DFT results

## tetragonal Ru2AgNiAl4 (P4mm, tetragonal)
PBEsol results
elastic stiffness constant C33: 203.8 GPa
elastic stiffness constant C44: 94.43 GPa
VRH Poisson's ratio: 0.283
longitudinal wave speed cL in a polycrystal: 6.123 km/s
vt (polycrystal): 3.367 km/s
θD from elastic constants: 468.9 K

## monoclinic CH5NS2 (Pc, monoclinic), under an applied pressure of 4 GPa
HSEsol results
calculated VBM–CBM gap: 2.1 eV

## D022 VPt3 (I4/mmm), +1.5% biaxial strain in the (100) plane
PBEsol results
magnetization M: 0.1 μB/atom
lab value: unstrained VPt3 (I4/mmm): saturation moment per atom 0.025 μB (4.2 K, high-field magnetization to 150 kOe)

## C14 Laves phase TaCo2, +3% axial strain in the [11-20] direction
r2SCAN results
near-Fermi-level density of states (DOS, window half-width ≈ 0.4 eV): 1.364 states/eV per atom
total energy per atom referenced to zero strain: 11.79 meV per atom
uniaxial stress σ (positive in tension): 10.07 GPa

## Ti3TaAl2N2 (P-3m1), -1% uniaxial strain along [11-20]
r2SCAN results
average transverse strain: 0.232 %

## orthorhombic Ag4Co (Ibam, orthorhombic)
PET-OMat-S (machine-learned potential) results
volume per atom: 17 Å^3/atom

## stannite Cu2HgSiTe4 (I-42m), at 1 GPa
HSE06 results
volume per atom: 28 Å^3/atom

## shandite-type Rh3Pb2S2
PBEsol results
near-Fermi-level density of states (DOS, window half-width ≈ 0.2 eV): 0.533 states/eV per atom